compound  symmetry  case  experiment  method  remark  result
β-mercury sulfide  F4̄3m  -  HgS (cinnabar, P3121): longitudinal speed of sound 2.4 km/s, transverse speed of sound 1.27 km/s; HgS (phase not stated): Debye temperature 152 K (calorimetric, extrapolated to 0 K)  PW91  -  longitudinal sound speed in the polycrystalline material 3.161 km/s; speed of sound (shear waves, polycrystal) 1.470 km/s; Debye temperature derived from elastic moduli 164.1 K
La3Ir4Fe4B6  Fmm2  -  -  DFT (r2SCAN)  doubtful: it includes the strain energy of another functional's geometry  E_f -0.5 eV atom⁻¹
indium phosphate (InPO₄)  P3₁21  [11̄00]–[112̄0] shear strain: +4.5%  -  r²SCAN+rVV10  -  CBM effective mass 0.48 m_e
OsMnTi₂  Fm3̄m  -  -  revPBE  -  mean density of states in a window of roughly ±0.2 eV centred on EF 0.652 states/eV per atom; average vF 4.262 10⁵ m/s; spin polarization near the Fermi level -34.47 %; largest local magnetic moment (spin contribution) 0.732 μB
ordered In₀.₅Ga₀.₅Te₀.₅Se₀.₅  Ima2  +1% uniaxial deformation along [100]  -  MACE-MPA-0 (machine-learned potential)  -  energy relative to the unstrained structure 0.494 meV atom⁻¹; uniaxial stress (tension positive) 0.517 GPa
paraelectric lithium niobate  -  +2% uniaxial deformation along [11̄00]  -  PET-MAD-S 1.6 (machine-learned potential)  -  energy relative to the unstrained structure 2.795 meV atom⁻¹; uniaxial stress (tension positive) 4.235 GPa
HfSrSi₃O₉  P6̄c2  -  -  MACE-MPA-0 (machine-learned potential)  -  E_f -3.2 eV atom⁻¹
ordered Na₀.₅Li₀.₅AgSe  P4mm  -  -  DFT (PBEsol)  -  c44 8.96 GPa; polycrystalline Poisson's ratio ν (Hill average) 0.349; longitudinal sound speed in the polycrystalline material 3.329 km/s; speed of sound (shear waves, polycrystal) 1.603 km/s; Debye temperature derived from elastic moduli 198.3 K
BiMn₂CuTe₄  Cm  (010) in-plane biaxial strain of +4.5%  -  DFT (PBE)  -  longest Bi–neighbour distance in the first coordination sphere 3.212 Å; lattice strain Δd/d0 of the (010) planes -5.083 %
Al₂GaN₃  Immm  -0.8% uniaxial deformation along [100]  Al2GaN3 (alloy, P63mc): band gap 4.87 eV (film, optical transmittance and reflectance)  DFT (PBEsol)  -  theoretical bandgap energy 2.6 eV
Sn₂LaKO₆  I4̄2m  -  -  DFT (PBE)  -  E_f -2.1 eV atom⁻¹
MgGeO₂  P4/nmm  -  -  WC  doubtful  orientationally averaged effective hole mass (harmonic average) 1.342 m_e
NaRbCO₃  P3m1  -1% uniaxial deformation along [0001]  -  WC  -  theoretical bandgap energy 3.2 eV
ordered Hf₀.₅Ti₀.₅N  C2  (001) in-plane biaxial strain of -2.4%  -  DFT (PBEsol)  -  theoretical bandgap energy 0.0 eV
Cu₂Sn₃CdO₆  P4mm  biaxially strained by -2.25% in the (001) plane, cell otherwise fixed  -  PBE+D3(BJ)  -  mean density of states in a window of roughly ±0.4 eV centred on EF 0.239 states/eV per atom; spin polarization near the Fermi level -2.35 %; energy relative to the unstrained structure 12.34 meV atom⁻¹; mean biaxial stress (tension positive) -6.053 GPa
CuPt  Pm3̄m  -  -  MACE-MPA-0 (machine-learned potential)  -  energy per atom referenced to the Cmmm structure -14.74 meV atom⁻¹
ordered WSe₁.₇₅Te₀.₂₅  P3m1  -  -  HSE06@PBE  -  theoretical bandgap energy 1.1 eV
CuCo₇Ta₄  C2/m  (100) in-plane biaxial strain of +0.5%  -  AM05  -  mean density of states in a window of roughly ±0.4 eV centred on EF 1.337 states/eV per atom; energy relative to the unstrained structure 1.053 meV atom⁻¹; mean biaxial stress (tension positive) 2.611 GPa
Cu₃O₂Se  P6̄m2  -  -  DFT (PBE)  doubtful  mean density of states in a window of roughly ±0.4 eV centred on EF 0.563 states/eV per atom
palladium (Pd)  Im3̄m  -  Pd (Fm-3m): volume 14.71 Å³/atom (diffraction)  DFT (PBEsol)  -  mean atomic volume 15 Å3/atom
K₂GeBr₆  P2₁/c  -  -  DFT (r2SCAN)  -  E_f -1.3 eV atom⁻¹
GaAlSb2  R3m  -1.5% uniaxial strain along [0001]  -  SevenNet-l3i5 (machine-learned potential)  -  energy relative to the unstrained structure 1.134 meV atom⁻¹; uniaxial stress (tension positive) -0.801 GPa
FeCdOTe  Cmmm  -  -  DFT (PBEsol)  -  mean density of states in a window of roughly ±0.4 eV centred on EF 0.886 states/eV per atom; largest local magnetic moment (spin contribution) 2.800 μB
rutile VO2  P42/mnm  -1% uniaxial strain along [001]  -  DFT (PBEsol)  -  average transverse strain 0.275 %